Simulation summary

crystal; symmetry; case; functional; remark; magnetic moment [μ_B/atom]; experiment
orthorhombic Nb3VO8; Pmmm, #47; -1.6% uniaxial strain along [100]; r2SCAN meta-GGA; -; 0.25; -
trigonal Rb2CuNiCl6; P-3m1, #164; +2% biaxial strain in the (0001) plane; MGGAC; -; 0.30; -
trigonal Fe3Ir2Ni5; P3m1, #156; +1.5% uniaxial strain along [0001]; DFT (PBEsol); -; 1.00; -
rhombohedral manganese tribromide; R-3, #148; spins ferromagnetic; optPBE-vdW; -; 1.00; -
TiRhCoPb; R3m; -; r2SCAN meta-GGA; -; 0.00; -
MnFe9CoPt; P4mm; -; BEEF-vdW; -; 2.38; -
Sr2LaFe3O9; P-3m1; -0.5% biaxial strain in the (0001) plane; r2SCAN meta-GGA; -; 0.80; -
orthorhombic CoCu; Cmmm, #65; at 2 GPa; DFT (PBEsol); -; 0.76; -
trigonal Cr4Ge2CN; P-3m1, #164; spins alternating (11-20) planes; HSE06 hybrid DFT; -; 0.00; -
rhombohedral nickel(II) titanate; R32, #155; R32 order with 88% unlike pairs; r2SCAN meta-GGA; not the ground state; 0.40; NiTiO3 (R-3): saturation moment per atom 0.446 μB (in a saturating field, 1.5 K, pulsed-field magnetisation)
tetragonal FeNiAg2; P4mm, #99; -; r2SCAN meta-GGA; -; 0.93; -
monoclinic MnFe4; C2/m, #12; +3.6% biaxial strain in the (001) plane, other dimensions held; DFT (PBEsol); -; 1.93; -
VMo3S7Se; P3m1; on the lattice of NbMo3S7Se; DFT-LDA; -; 0.04; -
cubic Ni7Mg; Fm-3m, #225; -; PBEsol+SOC; -; 0.37; -
MnO4; P2/m; spins alternating (001) planes; HSE06+D3(BJ); -; 0.01; -
trigonal FeNiTe; P-3m1, #164; -; rev-vdW-DF2; -; 0.85; -
tetragonal Ag5CoAl4; P4/mmm, #123; -; optB88-vdW+SOC; -; 0.12; -
tetragonal FeAgO4; I-4, #82; +1.6% biaxial strain in the (100) plane; DFT (PBEsol); -; 0.17; -
hexagonal Gd6CoTe2; P-62m, #189; -1% uniaxial strain along [0001]; DFT (PBEsol); -; 4.95; -
cubic Rh3Co; Pm-3m, #221; +1.5% uniaxial strain along [110], other dimensions held; DFT (PBEsol); -; 0.71; -
orthorhombic Co5Al7; Amm2, #38; -; HISS; doubtful: the run may have ended in a false, metastable or unconverged electronic or spin state; 0.51; -
trigonal Ta2CrGe3C6; P3m1, #156; on the lattice of Ta2TiGe3C6; HSE06 hybrid DFT; -; 0.23; -
NiOF3; C2/m; -; r²SCAN+rVV10; doubtful; 0.40; -
monoclinic FeCo3Au3; Cm, #8; -3% uniaxial strain along [100]; DFT (PBEsol); -; 1.11; -
Mn4Co2GaSi; P-4m2; +2.4% biaxial strain in the (001) plane; DFT (PBEsol); doubtful; 0.62; -
hexagonal H4CoNBr3; P6_3, #173; -; r²SCAN-L; -; 0.33; -
hexagonal Ni7Sn; P-6m2, #187; on the lattice of Ni7Ge; DFT (PBEsol); -; 0.23; -
cubic BaCaRuInO6; F-43m, #216; on the lattice of BaCaRuAlO6; HSE06 hybrid DFT; -; 0.30; -
tetragonal CoCuAg; I4mm, #107; at 8 GPa; DFT (PBEsol); -; 0.52; -
tetragonal CoNi2Ge; P4/mmm, #123; -; PBEsol+SOC; -; 0.25; -
rhombohedral MnAl2SnO6; R3, #146; -; HSE06 hybrid DFT; -; 0.50; -
cubic TaFe2; Fd-3m, #227; -; HSE06 hybrid DFT; -; 1.66; -